{"compound": "NaTe2Tl", "space_group": "I-4m2", "method": "r²SCAN", "density [g/cm³]": 6.219, "mean distance to the nearest neighbour [Å]": 3.201, "lattice constant a [Å]": 3.574, "lattice constant c [Å]": 20.17, "mean distance from the Na site to its 4 nearest neighbours [Å]": 3.076}
{"compound": "In5P4As", "space_group": "I-4m2", "system": "+0.75% biaxial strain in the (001) plane", "method": "PBE+D4", "remark": "doubtful: the gap is so narrow that the bands may be inverted", "electron effective mass [electron masses]": 0.03}
{"compound": "FeSi2", "space_group": "P4/mmm", "experimental value": "volume = 12.88 Å³/atom (diffraction)", "method": "PET-OMat-S (machine-learned potential)", "volume [Å³ per atom]": 13}
{"compound": "Al4As7GaIn2", "space_group": "Imm2", "method": "PBE", "formation energy [eV per atom]": -0.4}
{"compound": "CdPbS2", "space_group": "P3m1", "method": "PET-OMat-S (machine-learned potential)", "volume [Å³ per atom]": 31}
{"compound": "antiperovskite Ca3OSn", "space_group": "Pm-3m", "system": "+2.25% uniaxial strain along [001], other dimensions held", "method": "CHGNet 0.3.0+D3(BJ) (machine-learned potential)", "energy relative to the unstrained cell [meV/atom]": 2.962, "uniaxial stress, positive in tension [GPa]": 2.072}
{"compound": "InN3Sc2", "space_group": "P-3m1", "method": "PET-MAD-S 1.6 (machine-learned potential)", "volume [Å³ per atom]": 12}
{"compound": "GeHgSe3", "system": "free-standing 2D crystal", "method": "PBEsol+D3(BJ)", "density of states within about 0.2 eV of the Fermi level [states/eV per atom]": 0.495}
{"compound": "LiMgPtSn", "space_group": "F-43m", "method": "PBEsol", "bulk modulus [GPa]": 98}
{"compound": "CN2NbZr2", "space_group": "I4mm", "system": "on the lattice of HfZr2CN2", "method": "PBE", "density of states within about 0.2 eV of the Fermi level [states/eV per atom]": 0.324, "Drude plasma energy (mean over directions) [eV]": 6.221, "Drude plasma energy (in the basal plane) [eV]": 7.234, "Drude plasma energy (along c) [eV]": 3.384, "resistivity times mean free path, ρλ (mean over directions) [10⁻¹⁶ Ω m²]": 9.501, "resistivity times mean free path, ρλ (in the basal plane) [10⁻¹⁶ Ω m²]": 7.235}
{"compound": "Al3As2Sb", "space_group": "I-4m2", "method": "r2SCAN+D3(BJ)", "remark": "doubtful", "electron effective mass [electron masses]": 0.35}
{"compound": "C8Rb", "space_group": "P6/mmm", "method": "PBE+D3", "elastic constant C33 [GPa]": 30.46, "elastic constant C44 [GPa]": 3.94}
{"compound": "SnSe", "space_group": "Cmcm", "experimental value": "SnSe (orthorhombic, distorted NaCl, Pnma): hole mass = 0.15 m_e", "method": "rVV10", "remark": "doubtful", "hole mass (harmonic mean over directions) [m_e]": 0.135}
{"compound": "wurtzite AlSb", "system": "+1.2% biaxial strain in the (11-20) plane", "method": "MACE-MPA-0 (machine-learned potential)", "energy relative to the unstrained cell [meV/atom]": 2.416, "mean in-plane stress, positive in tension [GPa]": 1.069}
{"compound": "N2SiZn", "space_group": "P3m1", "method": "PBE", "remark": "without LO-TO splitting", "highest zone-center phonon [cm⁻¹]": 985}
{"compound": "ordered ZnSe0.5Te0.5", "space_group": "P3m1", "method": "PET-OMat-S (machine-learned potential)", "remark": "without LO-TO splitting", "highest zone-center phonon [cm⁻¹]": 196}
{"compound": "NO2SrTa", "space_group": "Ama2", "experimental value": "NO2SrTa (tetragonal perovskite, I4/mcm): band gap = 2.1 eV (powder, diffuse reflectance)", "method": "HSE06+D3(BJ)", "calculated smallest direct gap [eV]": 2.302}
{"compound": "AsBrNaY", "space_group": "R3m", "system": "+2% biaxial strain in the (0001) plane", "method": "r²SCAN", "energy relative to the unstrained cell [meV/atom]": 5.673, "mean in-plane stress, positive in tension [GPa]": 1.623}
{"compound": "GaNi2", "space_group": "P63/mmc", "experimental value": "a = 3.99, c = 4.97 Å (B8)", "method": "PBEsol", "lattice constant a [Å]": 3.992, "lattice constant c [Å]": 4.952, "density [g/cm³]": 9.091, "mean distance to the nearest neighbour [Å]": 2.362}
{"compound": "18H-SiC", "space_group": "P3m1", "experimental value": "SiC (cubic, F-43m): smallest direct gap = 6.0 eV (300 K)", "method": "SCAN", "calculated smallest direct gap [eV]": 3.542}
{"compound": "cubic O3PbZr", "space_group": "Pm-3m", "method": "PBE", "calculated band gap [eV]": 2.3}
{"compound": "S10Sn4Zr", "space_group": "P-3m1", "system": "-0.8% biaxial strain in the (0001) plane", "method": "vdW-DF", "calculated smallest direct gap [eV]": 1.519}
{"compound": "S4TaW", "system": "free-standing 2D crystal, -0.75% uniaxial strain in its plane, at right angles to a shortest lattice vector", "method": "PBEsol", "remark": "without LO-TO splitting", "highest zone-center phonon [cm⁻¹]": 397}
{"compound": "Zr5Fe2B2C5", "space_group": "Cmmm", "method": "PBE", "volume [Å³ per atom]": 12}
{"compound": "ordered Zr0.5Ti0.5Si", "space_group": "Pmn21", "system": "-0.5% biaxial strain in the (001) plane", "method": "PET-OMat-S (machine-learned potential)", "energy relative to the unstrained cell [meV/atom]": 0.751, "mean in-plane stress, positive in tension [GPa]": -1.476}
{"compound": "HgMg2SeTe2", "space_group": "I-4m2", "system": "+3.6% biaxial strain in the (001) plane", "method": "PBE", "volume [Å³ per atom]": 33}
{"compound": "In2GaAlO6", "space_group": "Cm", "system": "-2% uniaxial strain along [010]", "method": "MACE-MPA-0+D3(BJ) (machine-learned potential)", "volume [Å³ per atom]": 12}
{"compound": "ordered Mg0.375Zn0.625O", "space_group": "Pm", "method": "PBE", "lattice constant a [Å]": 5.582, "lattice constant b [Å]": 6.580, "lattice constant c [Å]": 5.605, "density [g/cm³]": 4.258, "mean distance to the nearest neighbour [Å]": 1.969, "β of the conventional cell [°]": 90.09}
{"compound": "γ-GaSe", "experimental value": "GaSe (P63/mmc): volume = 24.13 Å³/atom (diffraction)", "method": "r2SCAN+D4", "volume [Å³ per atom]": 25}
{"compound": "Ge2Te5Y2", "space_group": "P-3m1", "system": "-1% uniaxial strain along [1-100]", "method": "rev-vdW-DF2", "electron effective mass [electron masses]": 0.23}
{"compound": "CN2NbW2", "space_group": "Cm", "system": "Cm order with 56% unlike pairs", "method": "r²SCAN", "calculated band gap [eV]": 0.0}
{"compound": "HfSi5N8", "space_group": "I-4", "method": "PBE", "electron effective mass [electron masses]": 0.46}